At the HSEsol level, the (010) surface of CaMnF6 (space group C2/m) (8.6 Å film) shows an ionization potential of 9.54 eV.
At the BEEF-vdW level, the ZrTi2GeO8(100) surface (space group Cmm2, no. 35) (d_slab = 9.7 Å) shows an ionization potential of 7.66 eV.
At the N12 level, the orthorhombic CaSnO3(100) surface (d_slab = 8.5 Å) shows an ionization potential of 6.09 eV. As measured, CaSnO3 (Pnma) has an ionisation energy of 8.305 eV (film, 12 nm, in situ UPS).
At the r2SCAN+D3(BJ)-ATM level, the Mg2CdZnSe4(11-20) surface (space group P3m1, no. 156) (d_slab = 10.4 Å) shows an ionization potential of 6.08 eV.
At the r²SCAN level, the Ag2GeSTe2(010) surface (space group Cmc2_1, no. 36) (d_slab = 7.3 Å) shows an ionization potential of 5.41 eV.
At the LDA level, a sheet of SnS2 (space group R-3m) (2 layers) shows an ionization potential of 6.96 eV. Measurements on SnS2 (P-3m1) find an ionisation energy of 6.44 eV (single crystal, 300 K, slight surface contamination, possible band bending, XPS).
According to mBEEF, the Al5P2Sb3(100) surface (space group I-4m2, no. 119) (d_slab = 8.3 Å) has an ionization potential of 5.30 eV.
At the LAK level, a freestanding sheet of CdSn2O2Br2 shows an ionization potential of 6.06 eV.